Computed values

AgInGeTe$_3$S (#1) was studied in DFT (PBEsol), where its volume equals 30.4 Å³/atom. Within DFT (PBEsol), CdBi$_3$N (#221) is found to have a volume of 23.9 Å³/atom. BaZrO3 (Cmmm) was studied in r²SCAN+D3(BJ), where its calculated band gap equals 3.64 eV. Experiment gives BaZrO3 (cubic perovskite, Pm-3m) a band gap of 5.3 eV. Zn$_2$Hg$_2$SeTe$_3$ (#25) was studied in DFT (PBEsol), where its elastic Debye temperature equals 173.8 K. Within r2SCAN meta-GGA, half-Heusler MgCuSb (#216) is found to have a volume of 19.7 Å³/atom. Measurements on it find a volume of 19.55 Å³/atom (diffraction). Li$_2$SnPbBr$_6$ (#6) was studied in r2SCAN meta-GGA, where its mean distance from Sn to its 6 nearest neighbours equals 3.009 Å and its mean distance from Pb to its 6 nearest neighbours equals 3.047 Å. Within HSE06 hybrid DFT, Hg$_8$S$_6$TeSe (#6) is found to have an energy of mixing from Hg4S3Se and Hg4S3Te in the Pmn21 structure of 1.933 meV/atom. Mg2HfO4 (Fd-3m) (at 4 GPa) was studied in DFT (PBEsol), where its volume equals 11.0 Å³/atom.